## GaBN2 (space group P-4m2, No. 115)
DFT-r2SCAN results
mean atomic volume: 8 Å3/atom

## Sr2CdBi2 (space group Cmc2_1, No. 36)
optB88-vdW results
mean atomic volume: 37 Å3/atom

## Hf3TaN4 (space group Pmm2, No. 25), +1.5% uniaxial strain along [100]
DFT-PBEsol results
mean atomic volume: 11 Å3/atom

## ordered Cd0.5Hg0.5S0.25Se0.5Te0.25 (space group Amm2, No. 38)
Stillinger-Weber (force field) results
mean atomic volume: 28 Å3/atom

## delta-NbNi3, -1% uniaxial strain along [010]
DFT-r2SCAN results
mean atomic volume: 12 Å3/atom
measured: unstrained NbNi3 (Pmmn): volume 12.44 Å³/atom (diffraction)

## YPtGe (space group P6_3mc, No. 186)
DFT (LDA) results
mean atomic volume: 19 Å3/atom

## La2CoSn (space group R3m), +0.8% biaxial strain in the (11-20) plane
r2SCAN+SOC results
mean atomic volume: 26 Å3/atom

## SrScPd2Al (space group I-4m2)
DFT-PBEsol results
mean atomic volume: 21 Å3/atom